TiHfPb2O6 in Imm2, orthorhombic by PBE+U → volume per atom 13.7 Å^3/atom
NiCoHfSi2 in I-4m2, tetragonal, sheared by +1.5% between the [100] and [001] axes by PET-OMat-S (machine-learned potential) → strain energy 0.948 meV atom⁻¹, tangential stress 1.480 GPa
Cd4S3Te in Amm2, +3% biaxial strain in the (010) plane by PBE → conduction-band effective mass 0.08 mₑ
ZrPtSi in F-43m by r²SCAN → calculated E_gap 1.50 eV
PtSn2S5Se in P3m1, trigonal, under uniaxial strain of -1% in the [0001] direction by PBE+D3(BJ) → volume per atom 21.0 Å^3/atom
YGaIn2N4 in Pm, monoclinic, under uniaxial strain of -2% in the [001] direction by LDA → conduction-band effective mass 0.12 mₑ
Mg2Si in Fm-3m, cubic by AM05 → K0 56 GPa [experimental value: bulk modulus = 57 GPa]
Al2GaB3N6 in P3m1, trigonal, sheared by +3% between the [11-20] and [1-100] axes by AM05 → conduction-band effective mass 0.57 mₑ
MoMgPb2O6 in Fm-3m, cubic by LAK (remark: doubtful: it includes the strain energy of another functional's geometry) → enthalpy of formation -2.09 eV atom⁻¹
Au8Ca3 in Im-3m, cubic, at a pressure of 6 GPa by r²SCAN → volume per atom 20.8 Å^3/atom
ZrHfGeSiO8 in I-4, tetragonal by SevenNet-0+D3(BJ) (machine-learned potential) → elastic stiffness constant C44 79.16 GPa
Ta5Ti3C4 in P3m1, trigonal, under uniaxial strain of -0.5% in the [0001] direction by PBEsol → mean ε_trans 0.109 %
Pb7S4Se3 in R3m, rhombohedral by r²SCAN (remark: doubtful) → directionally averaged hole effective mass (harmonic mean) 0.154 mₑ
Ir2GeSi in Pmn21, -3% uniaxial strain along [100] by PBE → density of states N(E) averaged over approximately EF ± 0.2 eV 0.455 states/eV per atom, strain energy 1.616 meV atom⁻¹, applied uniaxial stress (σ > 0 for tension) -1.597 GPa
NiIrGe2 in Pmn21, orthorhombic by PBEsol → volume per atom 14.4 Å^3/atom
ZrTi3Re8 in P3m1 by PET-OMat-S (machine-learned potential) → volume per atom 16.7 Å^3/atom
NaEuSn in P63mc by PBE+U → a-axis length 10.74 angstrom, c lattice constant 7.684 angstrom
Ag2H2PCl in Amm2, orthorhombic, at a pressure of 3 GPa by LDA → volume per atom 12.9 Å^3/atom
L10 PdFe, ferromagnetic (110) planes stacked antiferromagnetically by PBEsol → density of states N(E) averaged over approximately EF ± 0.4 eV 1.764 states/eV per atom, maximum spin magnetic moment on a single atom 2.744 μ_B, energy relative to the ferromagnetically initialized state 307.4 meV per Fe atom [experimental value: PdFe (P4/mmm): ordered moment = 3.01 μB (for Fe, extrapolated from room temperature to 0 K, by neutron diffraction)]
HgMnPb2O4 in P4/mmm, tetragonal, at a pressure of 2.5 GPa by RPBE → maximum spin magnetic moment on a single atom 2.493 μ_B
ZrSi2O6 in C222, orthorhombic, ε_biax = +2.4% in the (001) plane, all other strains zero by PBEsol (remark: doubtful) → directionally averaged hole effective mass (harmonic mean) 2.513 mₑ
normal spinel SnMg2O4 in Fd-3m, cubic by MACE-MPA-0 (machine-learned potential) → G_VRH 67.78 GPa, VRH Young's modulus 176.4 GPa, elastic stiffness constant C11 204.3 GPa, elastic stiffness constant C12 119.6 GPa, elastic stiffness constant C44 92.94 GPa, Poisson's ratio (Hill) 0.301
Al2BiLuO6 in Fm-3m, cubic by PW91 → conduction-band effective mass 0.25 mₑ
Mg2PI in R3m by PBE+D3(BJ) → elastic stiffness constant C33 36.57 GPa, elastic stiffness constant C44 5.62 GPa
GeBi2Se2Te2 in R3m by r²SCAN → calculated minimum direct band gap 0.325 eV
Ta2SiC in P4/mmm, tetragonal by PET-OMAD-S (machine-learned potential) → elastic stiffness constant C44 46.37 GPa, Poisson's ratio (Hill) 0.320, longitudinal acoustic velocity (polycrystalline average) 5.302 km s⁻¹, polycrystalline shear wave velocity 2.727 km s⁻¹, ΘD (elastic) 379.1 K
ordered CdS0.5Se0.5 in P3m1, trigonal, at a pressure of 0.5 GPa by PBE+D4 → wavenumber of the lowest-lying optical phonon at the Brillouin zone centre (negative if imaginary) 29.41 1/cm
CsCl in F-43m, cubic by PBEsol → low-frequency dielectric constant 3.7 [experimental value: CsCl (Pm-3m): static permittivity = 7.2]
Hf2LaKSe6 in P4/mmm, tetragonal by SevenNet-l3i5 (machine-learned potential) → volume per atom 28.2 Å^3/atom
Cr2Ho2O7 in I41/a, tetragonal by PBE+U → a-axis length 7.091 angstrom, c lattice constant 10.01 angstrom
Cd3Ni3Te4 in Pm, monoclinic, -2.4% equibiaxial strain in (010) by PBE → density of states N(E) averaged over approximately EF ± 0.2 eV 0.487 states/eV per atom
AuFeTe2 in P-6m2, at 2 GPa by LDA → density of states N(E) averaged over approximately EF ± 0.4 eV 1.022 states/eV per atom, spin polarisation in the vicinity of the Fermi level -58.83 %, maximum spin magnetic moment on a single atom 2.874 μ_B